ZrLiSiAs in P4/nmm was studied in DFT (PBEsol), where its ΔH_f equals -0.86 eV/atom.
Ti3IrSi4 in Pm (uniaxially strained by -2% along [001]) was studied in DFT (PBEsol), where its d_max from Si to its first coordination shell equals 2.706 Å and its average lateral strain equals 0.652 %.
Au2Ta2P3Cl3 in Amm2 (with the lattice vectors of Ag2Ta2P3Cl3) was studied in DFT (PBE), where its mean distance to the closest neighbouring atom equals 2.508 Å and its mean bond length between the Au site and its 4 nearest neighbours equals 2.580 Å.
Within LDA (VWN), LaNiGa2 in Cmmm (pressurized to 12 GPa) is found to have an electronic density of states near the Fermi level (within about 0.2 eV) of 0.692 states/eV per atom.
Mg3As2 in Pn-3m was studied in PBE0, where its calculated E_g (direct) equals 2.274 eV. In the lab, Mg3As2 (cubic, Ia-3) shows a band gap of 2.6 eV.
Sc2MnS4 in Fd-3m was studied in HSE06 hybrid DFT, where its max. atomic spin moment m_s equals 4.460 Bohr magnetons. When Sc2MnS4 (Fd-3m) is measured, the ordered moment is 5.27 μB (cubic spinel, single crystal, for Mn, 1.38 K, single-crystal neutron diffraction refinement).
Within Stillinger-Weber (force field), ordered CdS0.25Se0.5Te0.25 in Pmm2 (uniaxially strained by -1% along [010]) is found to have a mean atomic volume of 28.3 Å³ per atom.
Within DFT (PBEsol), BaPbTi2O6 in Amm2 is found to have a lattice parameter along the a axis of 7.850 Å, a b lattice parameter of 5.635 Å, a c-axis length of 5.692 Å, a mass density of 7.074 g/cm3, a mean distance to the closest neighbouring atom of 2.031 Å and a minimum first-shell coordination distance d_min of Ba of 2.769 Å.